DFT results

## Li2Mg2InGaO6 (C2)
MACE-MPA-0 (machine-learned potential) results
volume: 9.9 Å³ per atom

## GaAl2P3 (P3m1), -1.6% uniaxial strain along [0001]
DFT-r2SCAN results
volume: 20.2 Å³ per atom

## Be2PN3 (Cmc21), at 10 GPa
r2SCAN+D3(BJ) results
volume: 7.4 Å³ per atom

## HfTa2Ti3N6 (P-6m2)
DFT-r2SCAN results
volume: 10.2 Å³ per atom

## CsKLi4LaAcAs4 (Cm)
DFT-PBEsol results
volume: 26.1 Å³ per atom

## CuSbTe (Pnma)
BLYP results
volume: 31.6 Å³ per atom

## HgIn2Te2Se2 (P2)
PET-OMAD-S (machine-learned potential) results
volume: 31.6 Å³ per atom

## InNbO4 (I-4m2)
DFT-r2SCAN results
volume: 14.0 Å³ per atom
measured: InNbO4 (P2/c): volume = 11.96 Å³/atom (diffraction)

## zinc-blende HgTe, +2% uniaxial strain along [111]
PET-OMAD-S+D3(BJ) (machine-learned potential) results
volume: 33.6 Å³ per atom
measured: unstrained HgTe (F-43m): volume = 33.50 Å³/atom (diffraction)

## TiNb2Mo3 (Cmmm)
r2SCAN+D3(BJ)+SOC results
volume: 16.1 Å³ per atom

## LiVTe2 (P6_3/mmc)
DFT-HSE06 results
volume: 21.1 Å³ per atom

## Sr3CaS4 (Cmmm)
MACE-MPA-0+D3(BJ) (machine-learned potential) results
volume: 25.7 Å³ per atom